{"compound": "monoclinic Cu5Si2S7", "space_group": "Cc", "method": "r²SCAN", "atomic volume [A^3/atom]": 17, "experimental value": "volume = 17.54 Å³/atom (diffraction)"}
{"compound": "tetragonal CaPdBN", "space_group": "P4/nmm", "method": "r²SCAN", "atomic volume [A^3/atom]": 13}
{"compound": "GdTi0.25Sc0.75O3", "space_group": "Pnma", "system": "disordered solid solution", "method": "r2SCAN+U", "atomic volume [A^3/atom]": 12}
{"compound": "monoclinic CuF2", "space_group": "P21/c", "method": "r²SCAN", "atomic volume [A^3/atom]": 11, "experimental value": "volume = 11.57 Å³/atom (diffraction)"}
{"compound": "Cu2SiSe2.25S0.75", "space_group": "Cc", "system": "disordered solid solution", "method": "r²SCAN", "atomic volume [A^3/atom]": 20}
{"compound": "rhombohedral Hf2Al4C5", "space_group": "R-3m", "method": "r²SCAN", "atomic volume [A^3/atom]": 12}
{"compound": "GeS", "space_group": "Cmcm", "method": "r2SCAN+rVV10", "atomic volume [A^3/atom]": 20, "experimental value": "GeS (Pnma): volume = 20.48 Å³/atom (diffraction)"}
{"compound": "Nb0.5Ti1.5AlC", "space_group": "P63/mmc", "system": "random alloy", "method": "r²SCAN", "atomic volume [A^3/atom]": 14}
{"compound": "Sr2RhZn", "space_group": "R3m", "method": "r2SCAN+rVV10", "atomic volume [A^3/atom]": 32}
{"compound": "Nb3TeS3", "space_group": "P63/m", "system": "random alloy", "method": "r2SCAN+rVV10", "atomic volume [A^3/atom]": 21}
{"compound": "YTi0.25Mn0.75O3", "space_group": "Pnma", "system": "disordered solid solution", "method": "r2SCAN+U", "atomic volume [A^3/atom]": 12}
{"compound": "Pb0.867Cd0.133S", "space_group": "Fm-3m", "system": "disordered solid solution", "method": "r2SCAN+rVV10", "atomic volume [A^3/atom]": 25}
{"compound": "Cu2Ti0.5La0.5In", "space_group": "Fm-3m", "system": "disordered solid solution", "method": "r²SCAN", "atomic volume [A^3/atom]": 18}
{"compound": "TaFe0.5Ru0.5P", "space_group": "Pnma", "system": "disordered solid solution", "method": "r²SCAN", "atomic volume [A^3/atom]": 13}
{"compound": "monoclinic YbBiCl6", "space_group": "C2", "method": "r2SCAN+rVV10", "atomic volume [A^3/atom]": 30}
{"compound": "Mo0.5Rh0.5O2", "space_group": "P4_2/mnm", "system": "disordered solid solution", "method": "r2SCAN+U", "atomic volume [A^3/atom]": 11}
{"compound": "tetragonal EuC2", "space_group": "I4/mmm", "method": "r²SCAN", "atomic volume [A^3/atom]": 17, "experimental value": "EuC2 (C2/c): volume = 18.70 Å³/atom (298 K, diffraction)"}
{"compound": "Ba2PtGa", "space_group": "R3m", "method": "r2SCAN+rVV10", "atomic volume [A^3/atom]": 37}
{"compound": "monoclinic Rb2CeBr8", "space_group": "C2/m", "method": "r2SCAN+rVV10", "atomic volume [A^3/atom]": 40}
{"compound": "CaRu0.75Rh0.25O3", "space_group": "Pnma", "system": "disordered solid solution", "method": "r²SCAN", "atomic volume [A^3/atom]": 11}
{"compound": "Cu2SiSe0.312S2.688", "space_group": "Cc", "system": "disordered solid solution", "method": "r²SCAN", "atomic volume [A^3/atom]": 18}
{"compound": "Ti0.75Sc0.25Au4", "space_group": "I4/m", "system": "disordered solid solution", "method": "r²SCAN", "atomic volume [A^3/atom]": 17}
{"compound": "Ca0.25Sr0.75MoO4", "space_group": "I4_1/a", "system": "disordered solid solution", "method": "r²SCAN", "atomic volume [A^3/atom]": 14}
{"compound": "rhombohedral MoAl5", "space_group": "R-3c", "method": "r²SCAN", "atomic volume [A^3/atom]": 15, "experimental value": "volume = 15.47 Å³/atom (diffraction)"}